rhombohedral ordered RuGe$_{0.25}$Si$_{0.75}$ (R3, no. 146), (0001) in-plane biaxial strain of +1%
functional: PET-OMAD-S (machine-learned potential)
V/N: 13 Å^3/atom

orthorhombic K$_3$SbAs$_2$Cl$_2$ (Fmm2, no. 42), at p = 3 GPa
functional: PBEsol
V/N: 26 Å^3/atom

trigonal ordered AlSe$_{0.75}$S$_{0.25}$ (P3m1, no. 156)
functional: PBE+D3(BJ)
V/N: 24 Å^3/atom

hexagonal Y$_4$As$_2$S$_3$ (P-6m2, no. 187)
functional: r2SCAN
V/N: 26 Å^3/atom

hexagonal SrIn$_2$SbP (P6$_3$mc, no. 186), [0001] axis strained uniaxially by +0.5%
functional: PET-MAD-S 1.6 (machine-learned potential)
V/N: 30 Å^3/atom

monoclinic Hf$_2$Ni$_2$GeSi$_3$ (Pm, no. 6), [100] axis strained uniaxially by +1%
functional: PBE
V/N: 16 Å^3/atom

B2NP (R3m), -1.6% biaxial strain in the (0001) plane
functional: PBEsol
V/N: 8 Å^3/atom

cubic ThNiSn (F-43m, no. 216)
functional: SevenNet-l3i5 (machine-learned potential)
V/N: 24 Å^3/atom
experimental value: volume 23.35 Å³/atom (diffraction)

rhombohedral PbBi$_6$Te$_{10}$ (R-3m, no. 166)
functional: PBE+D3(BJ)
V/N: 33 Å^3/atom
experimental value: volume 33.75 Å³/atom (diffraction)

trigonal titanium dioxide (TiO$_2$) (P3$_1$21, no. 152), [0001] axis strained uniaxially by +1%
functional: GFN1-xTB (tight binding)
V/N: 17 Å^3/atom
experimental value: unstrained TiO2 (P42/mnm): volume 10.39 Å³/atom (300 K, diffraction)

cubic MgCu$_2$O$_4$ (Fd-3m, no. 227)
functional: MACE-MPA-0 (machine-learned potential)
V/N: 11 Å^3/atom

orthorhombic V$_3$Mn$_3$GeSi$_2$ (Ima2, no. 46)
functional: PBE
V/N: 13 Å^3/atom

trigonal SnSi$_5$ (P3m1, no. 156)
functional: PBEsol
V/N: 22 Å^3/atom

Cd4Se3Te (Cm)
functional: PBEsol
V/N: 30 Å^3/atom

orthorhombic Zr$_3$MoN$_4$ (Cmmm, no. 65), [010] axis strained uniaxially by +0.75%
functional: PET-OMAD-S (machine-learned potential)
V/N: 11 Å^3/atom

MgZn5O6 (P3m1), -1% biaxial strain in the (0001) plane
functional: PBE
V/N: 12 Å^3/atom